LDA run on Cr3Si-type Nb3Si finished: DOS near EF (about ±0.2 eV) = 1.279 states/eV per atom
PET-OMAD-S (machine-learned potential) run on orthorhombic chromium monoboride, shear strain of +1.5% between the [001] and [010] directions finished: strain-induced change in total energy = 1.163 meV atom⁻¹, shearing stress (τ) = 3.049 GPa
MACE-MPA-0 (machine-learned potential) run on YZr2Co2 [I4/mmm] finished: polycrystalline shear modulus in the Voigt-Reuss-Hill approximation = 31.31 GPa, Young's modulus E in the Hill approximation = 85.48 GPa, stiffness matrix element C11 = 134.4 GPa, stiffness matrix element C12 = 87.67 GPa, stiffness matrix element C13 = 91.64 GPa, stiffness matrix element C33 = 138.5 GPa
M06-HF run on orthorhombic bismuth(III) selenide [Pnma], +1.5% biaxial strain parallel to (001), zero out-of-plane strain (remark: doubtful: the step to a band edge, which was taken from another method's bands, may not hold here) finished: calculated direct band gap = 5.985 eV; vs experimental value: unstrained Bi2Se3 (tetradymite type, R-3m): band gap = 0.28 eV
HSE06 run on CeAg3As2 (cerium silver arsenide) [P-3m1] (remark: doubtful: it includes the strain energy of another functional's geometry) finished: formation enthalpy = -0.7 eV atom⁻¹
r2SCAN+D4 run on C28H18N2O2 [P21/c], at 4.5 GPa finished: atomic volume = 8 A^3/atom; vs experimental value: C28H18N2O2 (P21/c) at ambient pressure: volume = 9.75 Å³/atom (296 K, diffraction)
r2SCAN+rVV10 run on TiZrVTe6 (titanium zirconium vanadium telluride) [Cm] finished: DOS near EF (about ±0.2 eV) = 0.366 states/eV per atom, spin polarization near the Fermi level = 42.84 %, maximum local spin moment = 1.904 Bohr magnetons
optPBE-vdW run on C14H4Cl6N4 [P-1] (remark: doubtful) finished: average electron effective mass = 4.67 m0